Simulation summary

ScTaO<sub>4</sub> (space group Pc) (under biaxial strain of +2% in the (010) plane) was studied in DFT-PBEsol, where its cell volume per atom equals 11.0 Å3/atom.
Within DFT-PBE, InGa<sub>3</sub>AlN<sub>5</sub> (space group R3m) is found to have a cell volume per atom of 12.4 Å3/atom.
Within BLYP, hcp Sn (space group P63/mmc) (at 3 GPa) is found to have a cell volume per atom of 29.4 Å3/atom. In the lab, Sn (I41/amd) at ambient pressure shows a volume of 27.06 Å³/atom (298 K, diffraction).
Within PET-MAD-S 1.6 (machine-learned potential), In<sub>6</sub>NI<sub>3</sub> (space group Fm-3m) is found to have a cell volume per atom of 38.2 Å3/atom.
Within PBE+D3(BJ), InB<sub>7</sub>P<sub>8</sub> (space group Pmm2) is found to have a cell volume per atom of 16.4 Å3/atom.
BiVO<sub>3</sub> (space group R3m) was studied in MACE-MPA-0 (machine-learned potential), where its cell volume per atom equals 13.7 Å3/atom.
Within revTPSS, cubic perovskite SrSnO<sub>3</sub> is found to have a cell volume per atom of 13.7 Å3/atom. In the lab, SrSnO3 (Pnma) shows a volume of 13.13 Å³/atom (diffraction).
Within PET-OMat-S (machine-learned potential), AuCrSe<sub>2</sub> (space group P-3m1) is found to have a cell volume per atom of 20.0 Å3/atom.
Within DFT (LDA), ordered CrSe<sub>0.5</sub>Te<sub>0.5</sub> (space group P4mm) is found to have a cell volume per atom of 19.1 Å3/atom.
Ca<sub>7</sub>Ni<sub>4</sub>Sn<sub>13</sub> (space group P4/m) was studied in DFT-PBE, where its cell volume per atom equals 24.5 Å3/atom. When it is measured, the volume is 24.01 Å³/atom (diffraction).
Within DFT-r2SCAN, BeMg2S2Se (space group P3m1) is found to have a cell volume per atom of 20.9 Å3/atom.
Within GFN1-xTB (tight binding), ordered W<sub>0.75</sub>Mo<sub>0.25</sub>S<sub>2</sub> (space group P-6m2) is found to have a cell volume per atom of 17.1 Å3/atom.
Within AM05, NaAgSc<sub>2</sub>Te<sub>4</sub> (space group P4/mmm) is found to have a cell volume per atom of 26.0 Å3/atom.
Within PET-OMat-S (machine-learned potential), WO<sub>2</sub> (space group Pa-3) is found to have a cell volume per atom of 11.4 Å3/atom. As measured, WO2 (P21/c) has a volume of 11.09 Å³/atom (diffraction).
Sn3Ge3N8 (space group R3) (-0.8% biaxial strain in the (0001) plane) was studied in DFT-PBEsol, where its cell volume per atom equals 12.9 Å3/atom.
Within DFT (LDA), gamma-Ge<sub>3</sub>N<sub>4</sub> (under biaxial strain of +1% in the (111) plane) is found to have a cell volume per atom of 9.9 Å3/atom.
Within DFT-PBE, hexagonal diamond Si (space group P6<sub>3</sub>/mmc) is found to have a cell volume per atom of 20.5 Å3/atom. In the lab, Si (Fd-3m) shows a volume of 20.02 Å³/atom (298 K, diffraction).
Within DFT-PBEsol, NaVO<sub>2</sub> (space group C2/m) (under biaxial strain of +2.4% in the (100) plane) is found to have a cell volume per atom of 10.3 Å3/atom.
Within PBE+D3, PbAlS<sub>2</sub>F (space group P4/mmm) is found to have a cell volume per atom of 17.8 Å3/atom.
MoHg6 (space group Fm-3m) was studied in MACE-MPA-0 (machine-learned potential), where its cell volume per atom equals 23.2 Å3/atom.
Within SevenNet-l3i5+D3(BJ) (machine-learned potential), BaTiO3 (space group Amm2) (at 3 GPa) is found to have a cell volume per atom of 12.8 Å3/atom. Experiment gives BaTiO3 (Amm2) at ambient pressure a volume of 12.85 Å³/atom (diffraction).
ordered In<sub>1.5</sub>Al<sub>0.5</sub>O<sub>3</sub> (space group R3) (under biaxial strain of -2.4% in the (10-10) plane) was studied in DFT-PBE, where its cell volume per atom equals 11.6 Å3/atom.
VCoP2S6 (space group C2) was studied in rVV10, where its cell volume per atom equals 19.3 Å3/atom.
Within PET-OMAD-S (machine-learned potential), In<sub>2</sub>Ga<sub>3</sub>Al<sub>3</sub>N<sub>8</sub> (space group Pm) (under biaxial strain of -0.5% in the (100) plane) is found to have a cell volume per atom of 11.9 Å3/atom.